A 2D sheet of tungsten sulfide WS2 was studied in HSE06@PBE, where its E_vac − E_CBM equals 3.3 eV.
Within DFT-PBEsol, Al3GaO6 [R3] is found to have a volume of 9 A^3/atom.
Within PBE+D3(BJ), the tin zirconium niobium sulfide SnZrNb2S8 [P3m1] (-0.8% (0001) biaxial strain) is found to have a D(E) averaged from about 0.4 eV below to about 0.4 eV above E_F of 0.331 states/eV per atom, an E_strained − E_unstrained of 1.387 meV/atom and a half-trace of the in-plane stress tensor (compression negative) of -1.453 GPa.
Within DFT-PBEsol, the tantalum oxide Ta2O5 [Pmmn] (+2.25% uniaxial deformation along [010]) (remark: doubtful) is found to have an electron band mass of 0.42 m0.
In4TeSe2S [Cm] was studied in MACE-MPA-0 (machine-learned potential) (remark: without LO-TO splitting), where its maximum zone-center phonon frequency (no LO-TO splitting) equals 285 cm⁻¹.
Within PBE+D3(BJ), Ge4S5Te3 [Pm] is found to have a mass density of 5.131 g/cm³, an avg. NN distance r_NN of 2.500 angstrom, a unit-cell edge length a of 6.758 angstrom, a b-axis lattice constant of 3.426 angstrom, a c-axis length of 11.77 angstrom and an angle between the a and c axes of the conventional cell of 98.22 degrees.
Within DFT-PBEsol, IrCu2Al3 intermetallic [Fmm2] (pressurized to 1.5 GPa) is found to have a volume of 14 A^3/atom.
V2O5 [Pmm2] was studied in DFT-PBEsol, where its formation energy from the elements equals -2.1 eV atom⁻¹. Experiment gives V2O5 (Pmmn) a formation enthalpy of -2.3 eV/atom (298 K).
L10 NiPt [P4/mmm] (no spin) was studied in DFT-r2SCAN (remark: doubtful: it includes the strain energy of another functional's geometry), where its ΔE relative to the ferromagnetic (FM) start equals 129.4 meV per Ni atom.
Within DFT-PBEsol, Cu3Au-type Cu3Pd is found to have a volume of 12 A^3/atom. Measurements on it find a volume of 12.56 Å³/atom (diffraction).
Within DFT-PBE, the tantalum vanadium oxide TaVO5 [Pmn2_1] (+1.6% (010) biaxial strain) (remark: without LO-TO splitting) is found to have a maximum zone-center phonon frequency (no LO-TO splitting) of 931 cm⁻¹.
rock-salt KCl [Fm-3m] (at 2 GPa) was studied in GW (G₀W₀@PBE), where its calculated VBM–CBM gap equals 8.3 eV. When KCl (rock-salt, Fm-3m) at ambient pressure is measured, the band gap is 8.5 eV (approximate).
Within DFT-PBEsol, a sheet of CdBr2 is found to have a VBM depth below vacuum of 7.2 eV.
AsI3 [R-3] (pressurized to 4 GPa) was studied in SevenNet-0+D3(BJ) (machine-learned potential), where its lowest Γ-point phonon frequency excluding acoustic modes (imaginary reported as negative) equals 43.55 cm⁻¹.
SnGe2SiO8 [P3m1] was studied in DFT-HSE06, where its calculated VBM–CBM gap equals 4.7 eV.
Within DFT-PBEsol, SnMg2SiO6 [R3] (remark: doubtful) is found to have a hole effective mass (harmonic mean over directions) of 2.054 m0.
ZnMgSeTe [Pmm2] was studied in DFT-HSE06, where its calculated min. direct gap equals 2.227 eV.
NiCu2Zn intermetallic [P4/mmm] (-0.8% uniaxial deformation along [110]) was studied in DFT-PBE, where its strain averaged over the two transverse directions equals 0.236 %.
Within DFT-PBE, Mo4SeTe7 [P3m1] (+1.5% (0001) biaxial strain) (remark: doubtful: the gap is so narrow that the bands may be inverted) is found to have a hole effective mass (harmonic mean over directions) of 1.215 m0.
Within DFT-PBEsol, In2GeSnO7 [Cm] is found to have a mass density of 5.865 g/cm³, an avg. NN distance r_NN of 1.890 angstrom, a unit-cell edge length a of 6.636 angstrom, a b-axis lattice constant of 8.925 angstrom, a c-axis length of 5.187 angstrom and an angle between the a and c axes of the conventional cell of 100.8 degrees.
Within DFT-PBE, the titanium molybdenum carbide TiMo2C3 [P-6m2] (+1.5% (0001) biaxial strain) is found to have a unit-cell edge length a of 2.988 angstrom, a c-axis length of 16.68 angstrom, a mass density of 7.103 g/cm³, an avg. NN distance r_NN of 2.191 angstrom, a shortest Mo nearest-neighbour distance of 2.167 angstrom and a distance from molybdenum to the furthest atom in its first coordination sphere of 2.238 angstrom.
orthorhombic AlGdO3 was studied in PBE+U, where its unit-cell edge length a equals 5.376 angstrom, its b-axis lattice constant equals 7.515 angstrom and its c-axis length equals 5.289 angstrom. In the lab, AlGdO3 (Pnma) shows a = 5.29, b = 7.44, c = 5.25 Å (powder XRD, on the paper's own axes).
the hafnium zirconium carbide HfZrC2 [P4/mmm] (-2.4% uniaxial deformation along [001]) was studied in DFT-PBEsol, where its D(E) averaged from about 0.2 eV below to about 0.2 eV above E_F equals 0.140 states/eV per atom, its E_strained − E_unstrained equals 11.78 meV/atom and its axial stress under uniaxial loading (tensile positive) equals -13.00 GPa.
Within r²SCAN+rVV10, InScSi2O7 [C2] ((010)-plane biaxial strain: +2%, cell clamped out of plane) is found to have a calculated min. direct gap of 4.017 eV.
Within DFT-PBEsol, ZrHf2Se3Te3 [P3m1] (+0.5% (0001) biaxial strain) is found to have a D(E) averaged from about 0.2 eV below to about 0.2 eV above E_F of 0.235 states/eV per atom.
Within AM05, the barium zirconium lead oxide Ba2ZrPbO6 [P4/mmm] (-1.2% (001) biaxial strain) is found to have an electron band mass of 0.19 m0.
matlockite (PbFCl) [P4/nmm] (-1.5% biaxial strain in the (001) plane) was studied in DFT-PBE (remark: doubtful), where its hole effective mass (harmonic mean over directions) equals 0.966 m0.
Within DFT-PBE, SiC [Imm2] is found to have a D(E) averaged from about 0.2 eV below to about 0.2 eV above E_F of 0.210 states/eV per atom.
Sn3SiC2 [P3m1] (-1.2% (0001) biaxial strain) was studied in r²SCAN+rVV10, where its unit-cell edge length a equals 3.211 angstrom, its c-axis length equals 12.29 angstrom, its mass density equals 6.178 g/cm³, its avg. NN distance r_NN equals 2.118 angstrom, its shortest C nearest-neighbour distance equals 1.483 angstrom and its distance from carbon to the furthest atom in its first coordination sphere equals 1.483 angstrom.
A 2D sheet of tungsten molybdenum selenide WMoSe4 was studied in SCAN, where its VBM depth below vacuum equals 5.4 eV.
ZrGe2SiO8 [C2] was studied in mBJ, where its calculated min. direct gap equals 6.620 eV.
Within DFT (LDA), the potassium silver chloride KAgCl2 [P-3m1] is found to have a formation energy from the elements of -1.4 eV atom⁻¹.